Computed values

Task: estimate the PBEsol+SOC result for Sr4Po3S in Pm-3m, No. 221.
Answer: formation energy from the elements -1.46 eV per atom

Q: What does MACE-MPA-0 (machine-learned potential) give for Hf2ZrN in Cmmm, No. 65 (-1.2% uniaxial strain along [010]) (remark: without LO-TO splitting)?
A: The highest-frequency Γ mode without LO–TO splitting is 404 cm-1.

Q: What does LDA give for Cd2Zn2SeTe3 in P3m1, No. 156 (remark: doubtful: it includes the strain energy of another functional's geometry)?
A: The formation energy from the elements is -0.36 eV per atom.

Q: What does r²SCAN give for Ca4OS3 in Pmn21, No. 31 (+3.6% shear strain between [100] and [010]) (remark: without LO-TO splitting)?
A: The highest-frequency Γ mode without LO–TO splitting is 380 cm-1.

Q: What does DD-r²SCANH give for YScV2O8 in I-4, No. 82 (+1.5% biaxial strain in the (001) plane, other dimensions held)?
A: The calculated VBM–CBM gap is 4.61 eV.

Q: What does HSE06 give for GaVO4 (gallium vanadate) in P2/c, No. 13?
A: The formation energy from the elements is -2.12 eV per atom.

Task: estimate the TPSSh result for Mg2CdHgZn2Te6 in P2, No. 3.
Answer: calculated VBM–CBM gap 0.99 eV

Q: What does PBEsol give for GdTeF in P4/nmm, No. 129?
A: The calculated density is 8.222 g cm⁻³, the ⟨dNN⟩ is 2.707 Å, the lattice parameter a is 4.053 Å, the c is 7.471 Å and the average of the 13 shortest interatomic distances from the Te site is 3.342 Å.

Task: estimate the GAM result for Na4BeAs2 in R-3m, No. 166 (remark: doubtful).
Answer: average electronic part of the relative permittivity 5.487 and long-wavelength refractive index n∞ averaged over polarisation directions 2.342

Q: What does MACE-MPA-0 (machine-learned potential) give for PtGeSi in F-43m, No. 216 (remark: doubtful: the cell is unstable against strain in DFT)?
A: The elastic tensor component C11 is 90.18 GPa, the elastic tensor component C12 is 106.3 GPa and the elastic tensor component C44 is -61.01 GPa.

Task: estimate the PBEsol result for PNO in I212121, No. 24 (remark: without LO-TO splitting).
Answer: highest-frequency Γ mode without LO–TO splitting 1255 cm-1

Q: What does GFN1-xTB (tight binding) give for beta-copper mercury iodide in I-42m, No. 121 (+3% uniaxial strain along [001]) (remark: without LO-TO splitting)?
A: The highest-frequency Γ mode without LO–TO splitting is 182 cm-1.

Task: estimate the r²SCAN result for TaNbCuAl3 in R3m, No. 160 (remark: without LO-TO splitting).
Answer: highest-frequency Γ mode without LO–TO splitting 548 cm-1

Measurements on Mg2P2O7 (C2/m) find a volume of 10.69 Å³/atom (diffraction).
Task: estimate the HSE06 result for thortveitite-type magnesium diphosphate.
Answer: volume per atom 10.7 A^3/atom

Task: estimate the SevenNet-l3i5+D3(BJ) (machine-learned potential) result for Ba3Al3Ge2SbO14 in P321, No. 150.
Answer: elastic tensor component C44 57.83 GPa, Hill-averaged Poisson ratio 0.297, polycrystalline longitudinal sound velocity 5.688 km/s, transverse sound velocity vt of the polycrystalline aggregate 3.059 km/s and elastic Debye temperature θD 418.0 K

Task: estimate the PBEsol result for Fr2Rb2CuAg3Te4 in Cm, No. 8.
Answer: polycrystalline longitudinal sound velocity 2.839 km/s, transverse sound velocity vt of the polycrystalline aggregate 1.606 km/s and elastic Debye temperature θD 163.5 K